Calculated properties

Crystal, Symmetry, Case, experimental value, Method, Remark, Result
SrMnO6S, No. 11, -, -, r²SCAN+U, -, net spin moment 0.00 Bohr magnetons per atom
AlInNi2O5, No. 4, -, -, r²SCAN+U, the magnetic order is undecided, net spin moment 0.11 Bohr magnetons per atom
K3Li2Ti2F11, P4mm, -, -, r²SCAN+U, the magnetic order is undecided, net spin moment 0.03 Bohr magnetons per atom
arsenic telluride, No. 161, -, As2Te3 (C2/m): volume 28.25 Å³/atom (diffraction), r²SCAN+rVV10, -, cell volume per atom 33.8 Å3/atom
LaHg2, P6/mmm, -, -, DFT (r2SCAN), -, net spin moment 0.07 Bohr magnetons per atom
MoIn2O5, No. 14, -, -, r²SCAN+U, -, largest local moment 1.05 μB; μ0M 0.00 T; min(E_non-FM) − EFM -194 meV per magnetic atom
MoAlBeO4, No. 62, -, -, r²SCAN+U, -, largest local moment 1.76 μB; μ0M 0.00 T; min(E_non-FM) − EFM -16 meV per magnetic atom
TaCa2Te4, No. 8, -, -, DFT (r2SCAN), the magnetic order is undecided, net spin moment 0.01 Bohr magnetons per atom
VGa3O7, No. 5, (1 0 -1) slab, -, DFT (r2SCAN), -, ionization potential (IP) 8.23 eV
Mo5Y, No. 191, -, -, DFT (r2SCAN), -, cell volume per atom 18.8 Å3/atom
Ru7B3, No. 186, -, "electron–phonon coupling constant 0.48 (hexagonal Ru7B3, ceramic, by McMillan's formula, specific heat and Tc)", linear response in PBEsol, -, electron-phonon coupling constant λ 1.03
NiFeN, P4/mmm, -, -, DFT (r2SCAN), -, incompressibility 200 GPa
PtNi9, No. 123, "double counting: fixed, bands: pbesol, kelvin: 600", -, "PBEsol+DMFT at 600 K with a fixed double counting, paramagnetic", -, paramagnetic DMFT band gap 0.0 eV; mass enhancement m*/m from DFT+DMFT 2.04; DMFT electronic specific heat coefficient per formula unit 172.9 mJ/(mol K²); largest PM-state long-lived site magnetic moment along one axis calculated with DMFT 0.33 μB; maximum root-mean-square z component of the instantaneous local moment in DMFT 1.05 μB
V4CP2, Pbam, -, -, DFT (r2SCAN), -, incompressibility 199 GPa
V3Ti2P5, No. 63, -, -, r²SCAN+rVV10, -, largest local moment 1.24 μB
Sr2GeO3, No. 14, -, -, DFT (r2SCAN), -, formation energy per atom -2.52 eV atom⁻¹
CrCo2Si Heusler alloy, -, "j: 0.5, double counting: fixed, bands: pbesol, kelvin: 600", -, "PBEsol+DMFT at 600 K with J = 0.5 eV and a fixed double counting, paramagnetic", -, paramagnetic DMFT band gap 0.0 eV; mass enhancement m*/m from DFT+DMFT 2.20; DMFT electronic specific heat coefficient per formula unit 57.9 mJ/(mol K²); largest PM-state long-lived site magnetic moment along one axis calculated with DMFT 1.53 μB; maximum root-mean-square z component of the instantaneous local moment in DMFT 2.33 μB
SiP2O7, P63/m, -, -, DFT (r2SCAN), -, shear modulus G 74 GPa; Young modulus 177 GPa
AuSnO4B, No. 2, -, -, r²SCAN+rVV10, -, cell volume per atom 13.8 Å3/atom
Cu3AgPO2, Amm2, -, -, r²SCAN+rVV10, -, net spin moment 0.00 Bohr magnetons per atom
cubic perovskite rubidium lead trichloride, No. 221, -, -, r²SCAN+rVV10, -, net spin moment 0.00 Bohr magnetons per atom
Mn3MgCu2O8, No. 212, -, -, r²SCAN+rVV10, -, calculated band gap 0.54 eV
VPdGe, Pnma, -, -, DFT (r2SCAN), -, crystallographic density Dx 8.40 g cm⁻³; E_hull (compound itself excluded from the hull) 47 meV atom⁻¹; atomisation energy per atom 4.64 eV atom⁻¹; DOS(EF) 0.17 per eV per atom
KCuTe, P63/mmc, (21-30) surface, -, r²SCAN+rVV10, -, specific surface energy 0.51 J m-2